Calculated properties

Task: estimate the LDA result for Fe3Co4Sn2 (No. 164).
Answer: electronic density of states near the Fermi level (within about 0.2 eV) 1.220 states/eV per atom, spin polarisation in the vicinity of the Fermi level -64.14 % and max. atomic spin moment ms 2.722 μB

Task: estimate the GGA-PBEsol result for Fe5CoNi (Cm) (-1.5% biaxial strain in the (100) plane).
Answer: electronic density of states near the Fermi level (within about 0.2 eV) 0.946 states/eV per atom, spin polarisation in the vicinity of the Fermi level -44.21 %, max. atomic spin moment ms 2.547 μB, elastic strain energy 5.279 meV atom⁻¹ and avg. in-plane stress (+ = tension) -4.729 GPa

Task: estimate the GGA-PBEsol result for ZrMoWO8 (Cm) (at 6 GPa) (remark: doubtful).
Answer: average electron effective mass 1.63 m_e

Task: estimate the r²SCAN result for TiW2Mo4Al (R-3m) (R-3m order with 50% unlike pairs).
Answer: electronic density of states near the Fermi level (within about 0.4 eV) 0.866 states/eV per atom and energy relative to the R-3m ordering with 100% unlike pairs 31.85 meV atom⁻¹

Measurements on unstrained CdTiO3 (Pnma) find a band gap of 2.8 eV (powder, diffuse reflectance).
Task: estimate the HSE result for perovskite CdTiO3 (No. 62) (+1.6% uniaxial deformation along [001], cell otherwise fixed).
Answer: computed minimum direct energy gap 3.648 eV and median energy of optical excitations 6.794 eV

Q: What does LDA give for VSn4S6Se4 (No. 156) (remark: doubtful: it includes the strain energy of another functional's geometry)?
A: The formation energy from the elements is -0.50 eV/atom.

Q: What does r²SCAN give for MgZrCoRh (No. 111)?
A: The volume per atom is 15.4 Å^3/atom.

As measured, SiO2 (amorphous) has an electron mass of 0.5 m_e (film, tunnelling effective mass, thermally grown thin oxide, Fowler-Nordheim tunnelling).
Q: What does HSE give for SiO2 (No. 182) (-1.6% [11-20] uniaxial strain)?
A: The average electron effective mass is 0.57 m_e.

Q: What does N12 give for NiIn5 (No. 140) (biaxial ε∥ = -0.75%, (001) plane)?
A: The electronic density of states near the Fermi level (within about 0.4 eV) is 0.377 states/eV per atom.

Task: estimate the r²SCAN result for C6H6Cl6FeO9Ru2 (P-1) (at 1.5 GPa).
Answer: max. atomic spin moment ms 3.489 μB

Task: estimate the r²SCAN result for TaCu3 (No. 59).
Answer: volume per atom 13.0 Å^3/atom

Task: estimate the OFR2 result for Ti3Sn (No. 221).
Answer: volume per atom 17.6 Å^3/atom

Q: What does LDA give for Tl2MnF6 (No. 164) (remark: doubtful)?
A: The average electron effective mass is 3.99 m_e.

Q: What does GGA-PBEsol give for Pb5SnS3Te3 (P3m1)?
A: The volume per atom is 28.8 Å^3/atom.

Task: estimate the MACE-MPA-0 (machine-learned potential) result for Ga3InN2As2 (No. 6) (remark: without LO-TO splitting).
Answer: highest-frequency Γ mode without LO–TO splitting 438 cm-1

Task: estimate the SevenNet-0 (machine-learned potential) result for ScHfPt4Si2 (No. 38).
Answer: B0 190 GPa

Task: estimate the GGA-PBEsol result for Hf4Co2Cu (R-3m) (+1.2% uniaxial strain along [0001]).
Answer: electronic density of states near the Fermi level (within about 0.2 eV) 1.007 states/eV per atom, elastic strain energy 0.612 meV atom⁻¹ and uniaxial tensile stress (negative in compression) 1.063 GPa

Q: What does mBEEF give for RhGa2Al6 (No. 189)?
A: The volume per atom is 16.1 Å^3/atom.

Q: What does MS2 give for ordered Hf0.5Ti0.5O2 (No. 113) (biaxial ε∥ = +1.6%, (001) plane)?
A: The volume per atom is 11.7 Å^3/atom.

Task: estimate the N12-SX result for Y4Rh3Pt (No. 123).
Answer: computed band gap 0.00 eV

Task: estimate the MACE-MPA-0 (machine-learned potential) result for Pd5Bi (No. 67).
Answer: volume per atom 16.9 Å^3/atom

Task: estimate the HSE result for Sn5Ge10C (No. 156) (remark: doubtful: it includes the strain energy of another functional's geometry).
Answer: formation energy from the elements 0.32 eV/atom

Task: estimate the LDA result for TaMoCo (No. 156).
Answer: magnetic moment 0.20 Bohr magnetons per atom

Q: What does PET-OMAD-S (machine-learned potential) give for AgAlSiTe4 (No. 82) (+2.4% [001] uniaxial strain)?
A: The elastic strain energy is 1.981 meV atom⁻¹ and the uniaxial tensile stress (negative in compression) is 0.882 GPa.